Crystal, Symmetry, Case, Functional, Remark, V/N [Å^3/atom], experiment
MnCoBi3, Cmmm, -, MACE-MPA-0 (machine-learned potential), -, 24.5, -
YAg, No. 63, -, DFT-HSE06, -, 25.0, YAg (Pm-3m): volume = 23.52 Å³/atom (diffraction)
HfPd6Al, No. 65, Cmmm ordered phase, DFT-r2SCAN, -, 15.2, -
WIn2OF5, No. 107, at a pressure of 3 GPa, SevenNet-l3i5 (machine-learned potential), -, 17.6, -
C14H12O8S4, P-1, +1% biaxial strain in the (001) plane, PET-OMat-S+D3(BJ) (machine-learned potential), -, 11.4, "unstrained C14H12O8S4 (P-1): volume = 11.43 Å³/atom (100 K, diffraction)"
Heusler MnCo2Si, Fm-3m, -1% biaxial strain in the (111) plane, DFT-r2SCAN, -, 10.7, unstrained MnCo2Si (Fm-3m): volume = 11.09 Å³/atom (diffraction)
Rh, No. 225, +1% equibiaxial strain in (110), MEAM (force field), -, 13.9, unstrained Rh (Fm-3m): volume = 13.75 Å³/atom (diffraction)
C2H7N3O2, No. 2, +1.2% equibiaxial strain in (010), r²SCAN+D3(BJ), -, 7.7, "unstrained C2H7N3O2 (P-1): volume = 7.98 Å³/atom (293 K, diffraction)"
Pt3In2, No. 194, -1% axial strain in the [1-100] direction, PET-OMat-S (machine-learned potential), -, 19.4, -
K2PbF2I4, No. 139, -, DFT-r2SCAN, -, 35.3, -
Pb3SnSe4, No. 12, at a pressure of 3 GPa, MACE-MPA-0 (machine-learned potential), -, 27.9, -
Hf2ZrTiO8, No. 12, -, DFT-PBEsol, -, 11.9, -
TiSe2, No. 166, -, r²SCAN+D3(BJ), -, 22.4, TiSe2 (P-3m1): volume = 21.80 Å³/atom (diffraction)
Ta2Te3, No. 12, -0.5% equibiaxial strain in (001), rev-vdW-DF2, -, 26.0, unstrained Ta2Te3 (C2/m): volume = 25.83 Å³/atom (diffraction)
Zr2W2N3, C2/m, -0.8% uniaxial strain along [100], HISS, -, 12.1, -
AgCd2AlSe4, No. 8, -, AM05, -, 26.3, -
Sn2Ge3SSe4, No. 160, +2.4% equibiaxial strain in (10-10), DFT-PBEsol, -, 23.8, -
In2Ga2BAs5, No. 44, "Imm2 site ordering, fraction of unlike pairs = 60%", DFT-HSE06, -, 22.9, -
TiW2CuCo8, No. 156, -, DFT-PBEsol, -, 11.4, -
Mn4CoPtNi4, No. 83, +3% equibiaxial strain in (001), CHGNet 0.3.0 (machine-learned potential), not the ground state, 12.4, -
Cu3AgCd2Si2Se8, C2, -, DFT-r2SCAN, -, 23.2, -
Mn2IrO4, Imma, Imma order with 62% unlike pairs, DFT-PBEsol, not the ground state, 11.0, -
TiMnTe4, No. 164, +3% equibiaxial strain in (0001), rev-vdW-DF2, -, 26.5, -
Zn3CdHg2S6, No. 1, -, DFT-HSE06, -, 22.7, -